Computed values

When CeIrGa3 (space group I4mm) is calculated with SevenNet-0 (machine-learned potential) (remark: doubtful: it relaxed to a cell whose proportions differ from the given one's by over 8%), the volume is 20 Å³ per atom.
When ZrTe (space group I41md) is calculated with DFT (r2SCAN), the cell length a is 3.830 Å, the unit cell dimension c is 13.27 Å, the density is 7.467 g/cm3, the average nearest-neighbour interatomic distance is 2.925 Å and the shortest interatomic distance involving Zr is 2.925 Å.
When HfZrTi2Si8 (space group Pm) (+1.6% biaxial strain in the (100) plane) is calculated with DFT (r2SCAN), the cell length a is 7.150 Å, the b lattice parameter is 3.666 Å, the unit cell dimension c is 7.440 Å, the density is 5.182 g/cm3, the average nearest-neighbour interatomic distance is 2.537 Å and the smallest first-neighbour distance of zirconium is 2.706 Å.
When Y2Sc3GaN6 (space group Pm) is calculated with PET-OMAD-S (machine-learned potential), the modulus of rigidity (Hill average) is 115.9 GPa, the Young's modulus E in the Hill approximation is 287.0 GPa, the νH is 0.238, the isotropic aggregate VP is 7.888 km/s, the polycrystalline shear wave velocity is 4.627 km/s and the Debye temperature (elastic) is 668.5 K.
We ran MACE-MPA-0+D3(BJ) (machine-learned potential) on ordered InTe0.5Se0.5 (space group P-6m2) and found that its lowest ω_opt(Γ) (< 0 if imaginary) is 15.54 1/cm.
When ordered Cd0.75Hg0.25S (space group Amm2) (+1.5% biaxial strain in the (010) plane) is calculated with hybrid DFT (HSE06), the theoretical direct band gap is 1.665 eV, the median photon energy hν for optical transitions is 6.540 eV, the total energy per atom referenced to zero strain is 2.841 meV per atom and the average in-plane stress (tensile positive) is 1.215 GPa.
When Al2SnO5 (space group Pnnm) is calculated with hybrid DFT (HSE06), the density is 4.198 g/cm3, the average nearest-neighbour interatomic distance is 1.850 Å, the cell length a is 8.054 Å, the b lattice parameter is 8.449 Å, the unit cell dimension c is 5.876 Å and the ⟨d⟩ from the Sn site to its 4 NNs is 1.922 Å.
When Fe6C3N2 (space group R-3m) (at 6 GPa) is calculated with hybrid DFT (HSE06), the theoretical bandgap is 0.0 eV.
We ran HSE06+D3 on CO2 (space group P42/mnm) (at 1.5 GPa) (remark: without LO-TO splitting) and found that its maximum zone-center phonon frequency (no LO-TO splitting) is 2435 1/cm. When CO2 (alpha-CO2 (cubic), Pa-3) is measured, the highest zone-centre phonon is 2344 cm⁻¹ (film, 65 K, infrared transmission spectroscopy).
When Pb2ScTaO6 (space group Pmm2) is calculated with SCAN+rVV10, the electron band mass is 0.33 m_e.
When Ba2SBr2 (space group R-3m) is calculated with DD-RSH-CAM, the theoretical direct band gap is 5.603 eV.
When Ag2CO3 (space group P21/m) is calculated with DFT (r2SCAN) (remark: doubtful), the hole conductivity effective mass (directional harmonic mean) is 1.140 m_e.
We ran hybrid DFT (HSE06) on Sr2LuInTe4 (space group P2/m) (at 3 GPa) and found that its theoretical bandgap is 0.0 eV.
When Sn4Ge5Si5 (space group R3m) (+1% biaxial strain in the (0001) plane) is calculated with DFT (r2SCAN), the volume is 26 Å³ per atom.
When MoSn2S2Se4 (space group P3m1) (at 4.5 GPa) is calculated with hybrid DFT (HSE06), the theoretical bandgap is 0.0 eV.
When C10H8 (space group P21/c) (at 1.5 GPa) is calculated with non-SCC DFTB+LJ (tight binding), the theoretical direct band gap is 3.684 eV. When C10H8 (P21/c) at ambient pressure is measured, the optical gap is 3.9 eV (lowest singlet exciton).